Simulation summary

compound  space group  system  experimental value  method  remark  result
Mg₃Zn₃S₅Se  P3m1, No. 156  neutral vacancy on the S sublattice (site 3 of 5), 36-atom supercell  -  PBE  -  calculated widest gap near the Fermi level 1.492 eV; calculated gap between filled and empty levels 1.492 eV
ScYN2  P4/mmm  (110) surface, 7.0 Å film  -  vdW-DF-C09  doubtful: the gap is so narrow that the bands may be crossed or inverted  calculated smallest direct gap 0.047 eV
GeSi₄C  P3m1, No. 156  -  -  LDA  -  density of states within about 0.4 eV of the Fermi level 0.070 states/eV per atom
ordered W₀.₅Mo₀.₅VO₅  P-4, No. 81  ultrathin sheet, 1 monolayer  -  PBE  -  electron affinity 5.5 eV
cubic ZrN  -  -  -  rSCAN  -  density of states within about 0.4 eV of the Fermi level 0.328 states/eV per atom
hcp Li  P63/mmc  -  volume = 21.34 Å³/atom (78 K, diffraction)  SevenNet-l3i5 (machine-learned potential)  -  volume 20 Å³ per atom
GaAs  R-3m, No. 166  (0001) surface, 6.7 Å thin film  GaAs (cubic, F-43m): electron affinity = 4.07 eV  WC  -  electron affinity 4.1 eV
BaPtSi₃  I4mm, No. 107  (100) surface, 4.4 Å thin film  -  PBEsol  -  mean distance to the nearest neighbour 2.601 Å; distance between the film's outermost nuclei 3.053 Å; shortest distance between two atoms 2.391 Å
Ge₂Si₅  R3m, No. 160  B at the Si position (site 4 of 10), site fraction 1/30  -  optB88-vdW  doubtful: it includes the strain energy of another functional's geometry  substitution energy 0.7 eV
Al₃PAsSb  Cm, No. 8  neutral Al antisite on the Sb site, 54-atom cell, μi = μi(pure element)  -  PBEsol  -  formation energy 2.3 eV
ordered Sn₀.₅Si₀.₅O₂  Cmmm, No. 65  Bi at the Sn position, site fraction 1/8  -  PBE+D3  -  calculated gap between filled and empty levels 0.000 eV
GaSe  P6₃/mmc, No. 194  -  GaSe (phase not stated): formation enthalpy = -35 kcal/mol (298 K, combustion calorimetry)  PBE  -  formation energy -0.4 eV per atom
Pt₂Si  Pnma, No. 62  -  Pt2Si (I4/mmm): formation enthalpy = -190 kJ/mol (298.15 K, calorimetry)  SevenNet-l3i5 (machine-learned potential)  -  formation energy -0.6 eV per atom
ordered Mo₀.₅W₀.₅O₂  P-6m2, No. 187  -  -  PBE+D3(BJ)  -  density 8.271 g/cm³; mean distance to the nearest neighbour 2.044 Å; mean distance from W to its 6 nearest neighbours 2.049 Å; mean distance from Mo to its 6 nearest neighbours 2.038 Å
fluorite-type CoSi₂  -  (111) surface, 6.1 Å thin film  -  MACE-MPA-0 (machine-learned potential)  -  surface energy 1.5 J/m²
Tl2As2SnS6  P-3  -  a = 6.706 Å (single crystal, 293 K, single-crystal X-ray diffraction)  r2SCAN  -  lattice constant a 6.716 Å; lattice constant c 7.295 Å
corundum-type In₂O₃  -  (0001) surface, 9.8 Å thin film  -  PBE  -  mean distance to the nearest neighbour 2.105 Å; distance between the film's outermost nuclei 7.579 Å; shortest distance between two atoms 2.012 Å
NbWSe₄  P-6m2, No. 187  neutral Se self-interstitial, 54-atom supercell  -  r2SCAN+D3(BJ)  -  density of states within about 0.4 eV of the Fermi level 0.262 states/eV per atom
ordered W₀.₈Mo₀.₂N  Amm2, No. 38  -  -  LDA  doubtful: it includes the strain energy of another functional's geometry  formation energy -0.5 eV per atom
Hf3Ti2Ga3  P63/mcm  neutral Ti vacancy, 32-atom cell  -  r2SCAN  doubtful: the average over energy may be far from the value at the Fermi level itself, and can even change the other way  density of states within about 0.4 eV of the Fermi level 0.819 states/eV per atom
Ta₂TiC₃  I4/mmm, No. 139  (001) surface, 13.2 Å thin film  -  PBEsol  -  mean distance to the nearest neighbour 2.130 Å; distance between the film's outermost nuclei 11.07 Å; shortest distance between two atoms 2.039 Å
TiNbMo₂  Imm2, No. 44  (010) surface, 4.4 Å thin film  -  r2SCAN+rVV10  -  work function 4.5 eV
Ti  P6/mmm  (10-10) surface, 18.5 Å film  -  PBE  -  mean distance to the nearest neighbour 2.670 Å; distance between the film's outermost nuclei 16.88 Å; shortest distance between two atoms 2.581 Å
MgTaNbO6  P-421m  -  -  HSE06  -  calculated widest gap near the Fermi level 3.820 eV; calculated gap between filled and empty levels 3.820 eV
ordered Ga₀.₄Al₀.₆As₀.₈Sb₀.₂  R3m, No. 160  (11-20) surface, 8.3 Å thin film  -  PBE  -  electron affinity 4.1 eV
ordered Na₀.₂₅Li₀.₇₅Cl  Pm-3m, No. 221  -  -  PET-MAD-S 1.6+D3(BJ) (machine-learned potential)  -  volume 18 Å³ per atom
Sn₂Si₂GeC₃  Fmm2, No. 42  -  -  PBE  -  formation energy 0.5 eV per atom
In3Ga2As4Sb  Imm2  (100) surface, 8.5 Å film  -  PBE  -  electron affinity 3.9 eV
LiScS₂  R-3m, No. 166  Sb at the S position, site fraction 1/14  -  PBE  -  net spin moment of the cell 0.932 μB; largest spin moment on one atom 0.235 μB
Pb4O2SeTe  P2/m  -  -  MACE-MPA-0 (machine-learned potential)  -  volume 25 Å³ per atom
WPb2  P6222  (0001) surface, 12.7 Å film  -  LDA  doubtful: it includes the strain energy of another functional's geometry  surface energy 0.8 J/m²
Au₂InSnSb₂  R3m, No. 160  neutral Au antisite on the Sn site, 24-atom cell, μi = μi(pure element)  -  PET-OMat-S (machine-learned potential)  -  formation energy 0.0 eV